First-principles data

## MgZn4Se4Te in Cm, (010) surface, 4.1 Å film
DFT (PBEsol) results
ionization potential (IP): 5.80 eV

## orthorhombic Ge2STe in Pmc21, orthorhombic, two-dimensional crystal, 4 layers thick
SG4 results
remark: doubtful
ionization potential (IP): 3.87 eV

## (1 1 0)-oriented orthorhombic Y2ScInN4 surface in Pmm2, orthorhombic, thickness t = 8.4 Å
r2SCAN meta-GGA results
ionization potential (IP): 3.37 eV

## (11-20)-oriented rhombohedral Cd4ZnO5 surface in R3m, rhombohedral, thickness t = 7.0 Å
r2SCAN meta-GGA results
ionization potential (IP): 5.78 eV

## monoclinic LuSbI6 in C2, monoclinic, two-dimensional crystal, 1 monolayer
r2SCAN+D4 results
ionization potential (IP): 6.44 eV

## ScIn3AlN5 in Imm2, (100) surface, 6.9 Å film
DFT (PBEsol) results
ionization potential (IP): 4.99 eV

## BaZn2Sb2 in P-3m1, (11-20) surface, 6.8 Å film
r2SCAN+D3(BJ)-ATM results
ionization potential (IP): 3.58 eV

## LiNbO2 in R3m, (11-20) surface, 10.1 Å film
DFT (PBEsol) results
ionization potential (IP): 3.04 eV

## (0 1 0)-oriented orthorhombic Pb2SSe surface in Fmmm, orthorhombic, thickness t = 15.0 Å
BEEF-vdW results
ionization potential (IP): 4.66 eV

## (1 1 0)-oriented α-PbO2-type TiO2 surface, thickness t = 3.5 Å
vdW-DF-C09 results
ionization potential (IP): 7.52 eV
experiment: TiO2 (P42/mnm): ionisation energy = 8.2 eV ((110) face)

## (1 0 0)-oriented monoclinic Ba2SrB2O6 surface in C2/m, monoclinic, thickness t = 8.5 Å
DFT (PBEsol) results
ionization potential (IP): 4.04 eV

## (1 0 0)-oriented orthorhombic LiEuO2 surface in Pnma, orthorhombic, thickness t = 5.6 Å
r2SCAN meta-GGA results
ionization potential (IP): 4.25 eV